Calculated properties

With PBE, we obtain for PbHfO3 in P4mm an effective mass of electrons of 0.31 mₑ. With PET-OMAD-S (machine-learned potential), we obtain for Sc2AlBP4 in Pm a highest zone-center phonon frequency of the computed cell of 637.7 1/cm. Calculations on HfSeS in P3m1 (SL with (m, n) = (3, 3)) with PET-OMAD-S+D3(BJ) (machine-learned potential) yield a Hill-averaged shear modulus G_H of 33.10 GPa, a modulus of elasticity (Hill average) of 79.96 GPa and a Poisson's ratio (Voigt–Reuss–Hill average) of 0.208. Calculations on cubic SrTiO3 with r2SCAN (remark: doubtful) yield a hole effective mass (harmonic mean over directions) of 1.150 mₑ. Calculations on GaAlSbAs in Pc (2 + 2 superlattice) with PET-OMAD-S (machine-learned potential) yield a Hill-averaged shear modulus G_H of 31.19 GPa, a modulus of elasticity (Hill average) of 78.90 GPa, a Poisson's ratio (Voigt–Reuss–Hill average) of 0.265, a Vickers hardness (empirical model) of 4.709 GPa, a longitudinal acoustic velocity (polycrystalline average) of 4.532 km/s and a transverse acoustic velocity v_T in polycrystalline form of 2.563 km/s. Calculations on Ga3AlN2P2 in Cm with MACE-MPA-0 (machine-learned potential) yield an E_form of -0.39 eV atom⁻¹. Calculations on a sheet of ZrS2 with LDA yield a valence band maximum below the vacuum level of 6.49 eV. Calculations on Zn2SeTe in P-4m2 with PBE+D3(BJ) yield a mean atomic volume of 25.6 Å^3/atom. Calculations on ZrC in P6_3/mmc with optB88-vdW yield a mean atomic volume of 13.2 Å^3/atom. When ZrC (Fm-3m) is measured, the volume is 12.98 Å³/atom (298 K, diffraction). With LDA, we obtain for WSiC2 in P63mc a mass density of 8.665 g/cc, a mean NN distance of 1.915 angstrom, an a of 3.068 angstrom, a unit-cell edge length c of 11.09 angstrom and a mean W–neighbor distance (4 nearest neighbors) of 2.029 angstrom. Calculations on Mn2FeCoPt2Ni2 in P4mm (SL with (m, n) = (1, 1)) with PBE (remark: doubtful: it includes the strain energy of another functional's geometry) yield an E_form of -0.06 eV atom⁻¹. Calculations on a two-dimensional crystal of SnS2 (bilayer, 0° twist, S over deeper-lying S) with HSE06+D3(BJ) yield a computed band gap of 2.36 eV.